Computed values

When NaMg$_{2}$Ta$_{3}$O$_{10}$ (P4/mmm, no. 123) is calculated with DFT (PBE), the density is 5.657 g/cm³, the mean distance to the nearest neighbour is 2.051 Å, the lattice constant a is 3.905 Å, the lattice constant c is 14.90 Å and the mean distance from the Mg site to its 12 nearest neighbours is 2.763 Å.

We ran DFT (r2SCAN) on CdHgZnSe$_{3}$ (P3m1, no. 156) and found that its density is 6.302 g/cm³, its mean distance to the nearest neighbour is 2.559 Å, its lattice constant a is 4.229 Å, its lattice constant c is 20.94 Å and its mean distance from the Se site to its 4 nearest neighbours is 2.602 Å.

We ran DFT (PBE) on Co5Ru3Si2Ge2 (Pmm2) and found that its density is 8.979 g/cm³, its mean distance to the nearest neighbour is 2.379 Å, its lattice constant a is 3.871 Å, its lattice constant b is 5.125 Å, its lattice constant c is 7.451 Å and its mean distance from the Ru site to its first shell of neighbours is 2.695 Å.

When Sn2GeC (Pm) is calculated with DFT (PBE), the density is 6.051 g/cm³, the mean distance to the nearest neighbour is 2.210 Å, the lattice constant a is 6.489 Å, the lattice constant b is 3.627 Å, the lattice constant c is 11.37 Å and the β of the conventional cell is 97.61 °.

When TiAg (P4/nmm, no. 129) is calculated with DFT (PBEsol), the density is 7.895 g/cm³, the mean distance to the nearest neighbour is 2.750 Å, the lattice constant a is 3.227 Å, the lattice constant c is 6.291 Å and the mean distance from the Ag site to its 9 nearest neighbours is 2.814 Å. Experiment gives it a = 4.11 Å (tP4).

We ran DFT (PBE) on NaRbNbSe$_{2}$ (P3m1, no. 156) and found that its density is 4.228 g/cm³, its mean distance to the nearest neighbour is 2.855 Å, its lattice constant a is 3.775 Å, its lattice constant c is 11.43 Å and its mean distance from the Rb site to its 3 nearest neighbours is 3.278 Å.

We ran r2SCAN+D3(BJ) on InS (Fm$\bar{3}$m, no. 225) and found that its density is 5.536 g/cm³, its mean distance to the nearest neighbour is 2.803 Å, its lattice constant a is 5.606 Å and its shortest distance from In to another atom is 2.803 Å. Measurements on InS (Pnnm) find a density of 5.18 g/cm³.

We ran DFT (PBE) on MgFeO$_{2}$ (Pmmm, no. 47) and found that its density is 4.739 g/cm³, its mean distance to the nearest neighbour is 2.137 Å, its lattice constant a is 2.975 Å, its lattice constant b is 3.091 Å, its lattice constant c is 4.274 Å and its mean distance from the Mg site to its 6 nearest neighbours is 2.142 Å.

When PbSiGe (Cm, no. 8) is calculated with DFT (PBE), the density is 6.059 g/cm³, the mean distance to the nearest neighbour is 2.527 Å, the lattice constant a is 14.16 Å, the lattice constant b is 4.274 Å, the lattice constant c is 6.161 Å and the β of the conventional cell is 115.2 °.

We ran DFT (PBEsol) on ScTaO$_{4}$ (C2/c, no. 15) and found that its density is 7.386 g/cm³, its mean distance to the nearest neighbour is 1.940 Å, its lattice constant a is 6.735 Å, its lattice constant b is 10.54 Å, its lattice constant c is 4.918 Å and its β of the conventional cell is 131.7 °.

We ran DFT (PBEsol) on Mg$_{3}$ZrHf$_{2}$O$_{9}$ (P4/mmm, no. 123) and found that its density is 5.516 g/cm³, its mean distance to the nearest neighbour is 2.192 Å, its lattice constant a is 4.056 Å, its lattice constant c is 12.17 Å and its mean distance from the Mg site to its 12 nearest neighbours is 2.868 Å.

When GePb$_{2}$C$_{3}$ (P3m1, no. 156) is calculated with rev-vdW-DF2, the density is 8.756 g/cm³, the mean distance to the nearest neighbour is 2.065 Å, the lattice constant a is 3.121 Å, the lattice constant c is 11.76 Å and the mean distance from the Pb site to its first shell of neighbours is 2.324 Å.

When Co$_{2}$TlSe$_{2}$ (I4/mmm, no. 139) is calculated with DFT (PBEsol), the density is 8.466 g/cm³, the mean distance to the nearest neighbour is 2.508 Å, the lattice constant a is 3.778 Å, the lattice constant c is 13.20 Å and the mean distance from the Co site to its 4 nearest neighbours is 2.304 Å. In the lab, Co2TlSe2 (I4/mmm) shows a = 3.847 Å (X-ray diffraction).

We ran DFT (PBE) on Al$_{3}$NP$_{2}$ (I$\bar{4}$m2, no. 119) and found that its density is 2.589 g/cm³, its mean distance to the nearest neighbour is 2.178 Å, its lattice constant a is 3.653 Å, its lattice constant c is 15.08 Å and its mean distance from the P site to its 4 nearest neighbours is 2.328 Å.

We ran rev-vdW-DF2 on FePdAsCl (Pmm2) and found that its density is 5.710 g/cm³, its mean distance to the nearest neighbour is 2.476 Å, its lattice constant a is 3.666 Å, its lattice constant b is 3.706 Å, its lattice constant c is 5.836 Å and its mean distance from the Pd site to its 8 nearest neighbours is 2.577 Å.

We ran DFT (r2SCAN) on TiHfCN (R3m, no. 160) and found that its density is 9.561 g/cm³, its mean distance to the nearest neighbour is 2.202 Å, its lattice constant a is 3.145 Å and its mean distance from the Hf site to its 6 nearest neighbours is 2.249 Å.

We ran DFT (PBEsol) on InGa4AlN6 (R3) and found that its density is 5.909 g/cm³, its mean distance to the nearest neighbour is 1.939 Å, its lattice constant a is 5.594 Å, its lattice constant c is 15.70 Å and its mean distance from the N site to its 4 nearest neighbours is 1.976 Å.

When NaBiSn2O6 (P4/mmm) is calculated with DFT (PBEsol), the density is 7.142 g/cm³, the mean distance to the nearest neighbour is 2.172 Å, the lattice constant a is 4.026 Å, the lattice constant c is 8.110 Å and the mean distance from the Sn site to its 6 nearest neighbours is 2.031 Å.

We ran DFT (PBE) on spinel MgGa2O4 (Fd-3m) and found that its density is 5.015 g/cm³, its mean distance to the nearest neighbour is 2.000 Å, its lattice constant a is 8.450 Å and its shortest distance from Ga to another atom is 2.023 Å. In the lab, MgGa2O4 (Fd-3m) shows a density of 5.298 g/cm³ (spinel, X-ray density) and a = 8.3 Å (H1_1 (spinel type), diffraction).

When InGa$_{3}$Sb$_{3}$As (P3m1, no. 156) is calculated with DFT (PBE), the density is 5.283 g/cm³, the mean distance to the nearest neighbour is 2.650 Å, the lattice constant a is 4.376 Å, the lattice constant c is 14.48 Å and the mean distance from the Sb site to its 4 nearest neighbours is 2.726 Å.

We ran rVV10 on B$_{3}$N$_{2}$Sb (P6$_{3}$/mmc, no. 194) and found that its density is 3.500 g/cm³, its mean distance to the nearest neighbour is 1.817 Å, its lattice constant a is 3.147 Å and its mean distance from the Sb site to its 3 nearest neighbours is 1.817 Å.

We ran DFT (PBEsol) on NbSn (P63mc) and found that its density is 6.985 g/cm³, its mean distance to the nearest neighbour is 2.668 Å, its lattice constant a is 4.693 Å, its lattice constant c is 10.55 Å and its mean distance from the Nb site to its 4 nearest neighbours is 2.733 Å.

We ran DFT (PBEsol) on As2TaNbO8 (Pm) and found that its density is 6.021 g/cm³, its mean distance to the nearest neighbour is 1.903 Å, its lattice constant a is 4.571 Å, its lattice constant b is 3.106 Å, its lattice constant c is 10.71 Å and its β of the conventional cell is 90.45 °.

We ran DFT (PBEsol) on HfNbO4 (Cmmm) and found that its density is 7.655 g/cm³, its mean distance to the nearest neighbour is 2.044 Å, its lattice constant a is 6.794 Å, its lattice constant b is 6.909 Å, its lattice constant c is 3.100 Å and its shortest distance from Nb to another atom is 2.021 Å.